[optB88-vdW] tetragonal TiMoN (space group I4_1md), (110)-oriented surface, 5.9 Å thick: surface energy = 2.9 J/m2
[HSE06@PBE] orthorhombic InGa2As3 (space group Imm2), (100)-oriented surface, 8.1 Å thick: calculated smallest direct gap = 1.764 eV
[BLYP] PtCoNi6 (space group P4/mmm): density of states within about 0.4 eV of the Fermi level = 1.465 states/eV per atom, spin polarisation near the Fermi level = -60.19 %, largest spin moment on one atom = 1.782 μB
[r²SCAN+SOC] RuPdZnPb (space group P4mm), (110) surface, 9.1 Å film (remark: doubtful: it includes the strain energy of another functional's geometry): surface energy = 0.8 J/m2
[rev-vdW-DF2] rhombohedral Sb2Se2Te (space group R3m): volume = 29 Å³/atom [expt.: volume 28.79 Å³/atom (diffraction)]
[DFT-PBEsol] orthorhombic Cs2Rb2Cl3Br (space group Pmm2), +0.8% (100) epitaxial strain, {110} in tetragonal indexing: calculated widest gap near the Fermi level = 4.343 eV, calculated gap between filled and empty levels = 4.343 eV
[DFT-PBEsol] Si4Ge3Sn (space group P3m1), In substituting for Sn, 1 in 4: density of states within about 0.4 eV of the Fermi level = 0.096 states/eV per atom
[DFT-PBEsol] orthorhombic InGa2As2Sb (space group Imm2), Si dopant on a Ga site, with 10% silicon and -1% equibiaxial strain parallel to (001) in the ordered crystal's frame: lattice constant a = 4.149 Å, lattice constant b = 12.54 Å, lattice constant c = 6.022 Å, mean distance from the doped site to its 4 nearest neighbours = 2.459 Å, change in volume per atom = 0.366 %
[rev-vdW-DF2] Pt3TeSe5 (space group P3m1), Ga substituting for Pt (site 2 of 3), 1 in 12: substitution energy = -0.4 eV
[PET-OMat-S (machine-learned potential)] Ir: longitudinal speed of sound in a polycrystal = 5.311 km/s, transverse speed of sound in a polycrystal = 3.122 km/s, elastic Debye temperature = 422.3 K [expt.: longitudinal speed of sound 5.444 km/s (298 K, quasi-isotropic), transverse speed of sound 3050 m/s (fcc), Debye temperature 420 K (low-temperature value)]
[DFT-PBE] cubic Ti2C (space group Fd-3m): lattice constant a = 8.634 Å, density = 4.448 g/cm³, mean distance to the nearest neighbour = 2.106 Å, shortest distance between two atoms = 2.106 Å [expt.: a = 8.6 Å (ordered carbon vacancies, 33 at.% C)]
[DFT-PBEsol] Co (space group Fm-3m), (110) surface, 6.1 Å film: surface energy = 2.9 J/m2 [expt.: Co (Fm-3m): mean surface energy 2.282 J/m² (high temperature, near melting point)]
[DFT-PBE] cubic AuCdSb (space group F-43m): volume = 25 Å³/atom
[PET-MAD-S 1.6 (machine-learned potential)] monoclinic W2Mo2Te5SSe2 (space group Cm), neutral Te vacancy (site 5 of 5), 24-atom supercell, elemental reference states (remark: doubtful: it includes the strain energy of another functional's geometry): formation energy = 2.2 eV
[DFT-r2SCAN] MoWFe2Ga4Ge4 (space group I-42m) (remark: doubtful: it includes the strain energy of another functional's geometry): formation energy = 0.1 eV/atom
[GFN1-xTB (tight binding)] trigonal B6N3As2P (space group P31m): bulk modulus = 218 GPa
[DFT-PBEsol] PbCl2-type SrF2, (010)-oriented surface, 3.8 Å thick: ionization potential = 8.4 eV [expt.: SrF2 (Fm-3m): ionisation energy 10.96 eV (printed as work function, Fermi energy plus half the gap)]
[PBE+D3(BJ)] monoclinic KSbO2 (space group C2/c), (001)-oriented surface, 4.6 Å thick (remark: doubtful: it includes the strain energy of another functional's geometry): surface energy = 0.4 J/m2
[DFT-r2SCAN] monoclinic Sc2TaNbRu4Si4 (space group Pm): density of states within about 0.4 eV of the Fermi level = 0.463 states/eV per atom, energy of mixing from ScTaRu2Si2 and ScNbRu2Si2 in the Pmn21 structure = -0.175 meV/atom
[SCAN] orthorhombic RbKS3 (space group Cmc2_1), (100)-oriented surface, 11.0 Å thick: electron affinity = 3.1 eV
[DFT (LDA)] SnSiO4 (space group P21212), (010) surface, 9.8 Å film (remark: doubtful: it includes the strain energy of another functional's geometry): surface energy = 1.3 J/m2
[DFT-PBE] PdAl, thin (001)-oriented layer, around 7 angstroms thick, outermost aluminum swapped out for germanium: mean distance to the nearest neighbour = 2.566 Å, height between the outermost atoms = 5.836 Å, distance from a replaced site to the nearest atom of the rest of the film = 2.586 Å
[DFT-PBEsol] trigonal InAl2As3 (space group P3m1), Pb dopant on an Al site (site 1 of 2), biaxial ε∥ = -1% in (0001) ({111} in cubic indices), 1/8 substitution: lattice constant a = 4.069 Å, lattice constant c = 10.33 Å, mean distance from the doped site to its 4 nearest neighbours = 2.735 Å, change in volume per atom = 2.062 %
[DFT-PBE] rhombohedral BeGeAs2 (space group R3m), (11-20)-oriented surface, 3.9 Å thick: ionization potential = 5.3 eV
[DFT-PBEsol] InAl3N4 (space group Cm), (010) surface, 6.4 Å film: ionization potential = 5.7 eV
[DFT-PBEsol] rhombohedral Zn2GaAl3O8 (space group R-3m): calculated widest gap near the Fermi level = 3.573 eV, calculated gap between filled and empty levels = 3.573 eV
[PET-MAD-S 1.6 (machine-learned potential)] trigonal Cd3SeTe2 (space group P3m1), (11-20)-oriented surface, 4.6 Å thick: surface energy = 0.2 J/m2
[DFT-PBEsol] monoclinic GePbN2O (space group Cm): mean distance from Pb to its 4 nearest neighbours = 2.123 Å
[DFT-PBEsol] rhombohedral TlNaF2 (space group R-3m): calculated widest gap near the Fermi level = 2.481 eV, calculated gap between filled and empty levels = 2.481 eV
[HSE06@PBE] B1 RbF, (001)-oriented surface, 17.2 Å thick: ionization potential = 7.5 eV
[SevenNet-0 (machine-learned potential)] orthorhombic YbBiSb (space group Amm2), Ge dopant on a Sb site (next to 4 Bi, 2 Sb and 6 Yb), substituted fraction x = 1/12: substitution energy = 0.5 eV
[WC] cubic TiRuTe (space group F-43m), (110)-oriented surface, 10.7 Å thick (remark: doubtful: it includes the strain energy of another functional's geometry): surface energy = 1.5 J/m2